Computed values

Within HSE06, lead scandium antimonate in C2/c is found to have a calculated minimum direct energy gap of 3.88 eV and a calculated band gap in the presence of spin-orbit coupling of 3.57 eV. Within HSE06, Hf₃ZrO₈ in I-42m is found to have a calculated minimum direct energy gap of 6.16 eV, a calculated band gap in the presence of spin-orbit coupling of 6.17 eV, a theoretical density of 9.42 g/cm³ and an energy relative to the most stable decomposition products of 46 meV atom⁻¹. Within HSE06, Sr₂BiVO₆ in Cmc2₁ is found to have a calculated minimum direct energy gap of 4.19 eV. Within HSE06, Cu₃TaSe₃S in R3m is found to have a calculated minimum direct energy gap of 3.10 eV and a calculated band gap in the presence of spin-orbit coupling of 2.47 eV. Hf₃O₃N₂ in Cmcm was studied in HSE06, where its calculated minimum direct energy gap equals 4.74 eV, its calculated band gap in the presence of spin-orbit coupling equals 4.58 eV, its theoretical density equals 9.08 g/cm³ and its energy relative to the most stable decomposition products equals 24 meV atom⁻¹. BaIn2Sb4 in Pnma was studied in r2SCAN, where its calculated minimum direct energy gap equals 0.49 eV. Experiment gives it a band gap of 0.1 eV (approximate). Within HSE06, Y₃InO₆ in Ia-3 is found to have a calculated minimum direct energy gap of 4.06 eV and a calculated band gap in the presence of spin-orbit coupling of 3.99 eV. In experiments on Y1.5In0.5O3 (alloy, Ia-3), the band gap is 4.7 eV (film, UV-vis transmission). Within r2SCANh, HgZn2S3 in Fdd2 is found to have a calculated minimum direct energy gap of 2.08 eV, a calculated band gap in the presence of spin-orbit coupling of 2.06 eV, a theoretical density of 5.52 g/cm³ and an energy relative to the most stable decomposition products of 19 meV atom⁻¹. Within HSE06, sodium monophosphide in P2₁2₁2₁ is found to have a calculated minimum direct energy gap of 1.60 eV, a theoretical density of 2.10 g/cm³ and an energy relative to the most stable decomposition products of -26 meV atom⁻¹. β-magnesium molybdate was studied in HSE06, where its calculated minimum direct energy gap equals 5.23 eV. In the lab, it shows a band gap of 4.97 eV (single crystal, optical absorption edge). Y₂O₂(O₂) in P-3m1 was studied in r2SCAN, where its calculated minimum direct energy gap equals 3.70 eV. Bi₃W₂SbO₁₂ in P1 was studied in HSE06, where its calculated minimum direct energy gap equals 3.06 eV.